Calculated properties

Crystal & Space group & Case & Functional & Thermodynamic driving force for aqueous decomposition at pH 7 and a potential of 1.23 V [eV per atom] & Fraction of atoms, not counting oxygen and hydrogen, that pass into solution or the gas phase at pH 7 and a potential of 1.23 V [%] & Volume of O-bearing solid corrosion products normalized to the volume of material consumed (pH 7, 1.23 V) \\
\hline
Ti4Ge3Si & P21/m & pH: 7 & a Pourbaix diagram (r2SCAN, with tabulated energies of ions and oxides) & 7.12 & 50 & 1.0 \\